We ran PBEsol on trigonal As1 In6 P5 (P3m1) and found that its calculated band gap is 0.26 eV. In the lab, GaAs (phase not stated) shows a band gap of 1.42 eV (crystalline material). When rocksalt GaAs (Fm3̄m) is calculated with PBE+D3(BJ), the calculated band gap is 0.00 eV. We ran r²SCAN on cubic Ag3 Cl4 Li1 (P4̄3m) and found that its calculated band gap is 2.32 eV. Measurements on unstrained ZnSe (F-43m) find a band gap of 2.8 eV (0 K). When 4H-ZnSe (P6₃mc) (+1.2% isotropic strain within the (0001) plane) is calculated with WC, the calculated band gap is 1.13 eV. In the lab, unstrained BN (P-6m2) shows an optical gap of 6.04 eV (deep-UV cryogenic micro-photoluminescence of the exciton). We ran PBE on BN (P-6m2) (+3% biaxial strain in the (0001) plane) and found that its calculated band gap is 4.13 eV. We ran LAK on tetragonal Se1 Si1 Zr1 (P4/nmm) (constrained to the ZrSiTe lattice) and found that its calculated band gap is 0.00 eV. In experiments on Bi1 Nb1 O4 (phase not stated), the band gap is 3.5 eV. We ran GW (G₀W₀@PBE) on orthorhombic Bi1 Nb1 O4 (Cmmm) and found that its calculated band gap is 2.06 eV. When Mo1 S2 Se2 W1 (alloy, P63/mmc) is measured, the optical gap is 1.74 eV (nanostructure, UV-Vis absorbance). When trigonal Mo1 S2 Se2 W1 (P3m1) (-2.4% isotropic strain within the (0001) plane) is calculated with PBE+D3(BJ), the calculated band gap is 0.31 eV. We ran HSE06 on tetragonal Ge1 O4 Zr1 (I4₁/a) and found that its calculated band gap is 5.79 eV. When In5AlAs6 (Cm) (+3% uniaxial strain along [100]) is calculated with r2SCAN+D4, the calculated band gap is 0.25 eV. We ran PBE on rhombohedral Bi1 Pb1 (R3̄m) and found that its calculated band gap is 0.00 eV. We ran r²SCAN on trigonal O8 Ti3 Zr1 (P3m1) and found that its calculated band gap is 3.98 eV.